Calculated properties

GFN1-xTB (tight binding) predicts that MoSSe [No. 186] (+1.6% uniaxial strain along [1-100]) (remark: doubtful: it relaxed to a cell whose proportions differ from the given one's by over 8%) has a theoretical band gap of 1.00 eV. Experiment gives MoSSe (Janus 1H monolayer, P3m1) an optical gap of 1.75 eV (monolayer, 77 K, photoluminescence).

GLLB-SC predicts that BaSrSnTiO6 [No. 47] has a theoretical band gap of 4.87 eV.

GW (G₀W₀@PBE) predicts that zinc-blende GaN (+0.8% uniaxial strain along [001]) has a theoretical band gap of 2.38 eV. In experiments on unstrained GaN (zincblende, F-43m), the band gap is 3.27 eV (direct).

HSE06@PBE predicts that antifluorite Li2O has a theoretical band gap of 6.61 eV. When it is measured, the band gap is 8.0 eV.

SCAN predicts that Ti2VTa2C5 [No. 166] (+1.5% biaxial strain in the (0001) plane) has a theoretical band gap of 0.00 eV.

PBE gives CaTiMoO6 [No. 149] (-2% uniaxial strain along [0001]) a theoretical band gap of 2.52 eV.

PBEsol+D3(BJ) gives HgF [No. 139] a theoretical band gap of 1.27 eV.

PBE gives Pt3Cu [P-6m2] (on the lattice of Co3Cu) a theoretical band gap of 0.00 eV.

HSEsol gives ordered In1.5Ga0.5S3 [No. 146] (-1.5% biaxial strain in the (0001) plane) a theoretical band gap of 1.33 eV.

PBE0 gives ordered Hf0.75Zr0.25O2 [No. 115] a theoretical band gap of 6.83 eV.

HSE03 predicts that Ga5Al2SbAs6 [No. 160] has a theoretical band gap of 0.43 eV.

AM05 gives CoNi3Cu8 [No. 221] a theoretical band gap of 0.00 eV.

HSE06 predicts that TiO2 [P3121] has a theoretical band gap of 5.00 eV. In experiments on TiO2 (phase not stated), the band gap is 3.1 eV (approximate).

PBE gives ZnAg2Ge [Fm-3m] a theoretical band gap of 0.00 eV.

PW91 predicts that Sb2AsPO10 [No. 5] (+1.5% uniaxial strain along [001]) has a theoretical band gap of 2.02 eV.

PBE predicts that AlB2-type TiB2 [No. 191] (+1.12% shear strain between [0001] and [1-100]) has a theoretical band gap of 0.00 eV. Experimentally, unstrained TiB2 (P6/mmm) has a band gap of 0 eV (a metal, no gap).

PBEsol gives Cs2GeCl3I3 [No. 160] a theoretical band gap of 0.24 eV.

r2SCAN gives Sc4AlGaN6 [C2/m] (on the lattice of Sc4AlInN6) a theoretical band gap of 1.05 eV.

LDA predicts that ordered Si0.5Ge0.5 [No. 156] has a theoretical band gap of 0.24 eV. In experiments on Si0.5Ge0.5 (alloy, amorphous), the optical gap is 1.43 eV (film, hydrogenated a-Si,Ge:H, about 50 at.% Ge, magnetron sputtered, Tauc plot).

RPBE predicts that YBa2TaO6 [No. 123] (at 12 GPa) has a theoretical band gap of 0.43 eV. Experiment gives YBa2TaO6 (Fm-3m) at ambient pressure a band gap of 4.6 eV (powder, diffuse reflectance).

r2SCAN gives smithsonite (ZnCO3) [No. 167] a theoretical band gap of 4.34 eV.

PBE0 gives K2CuAs [Cmcm] (-2.25% biaxial strain in the (001) plane, other dimensions held) a theoretical band gap of 2.60 eV.

PBE0@PBE gives demicheleite-(Br) (BiSBr) [No. 62] (+0.75% uniaxial strain along [010]) a theoretical band gap of 3.18 eV. When unstrained BiSBr (SbSI type, Pnma) is measured, the band gap is 1.88 eV.

HSE06@PBE predicts that Ga2AlN3 [No. 36] (-2.4% biaxial strain in the (001) plane, other dimensions held) has a theoretical band gap of 4.28 eV. Measurements on Ga2AlN3 (alloy, P63mc) find a band gap of 4.09 eV (film, photoluminescence peak).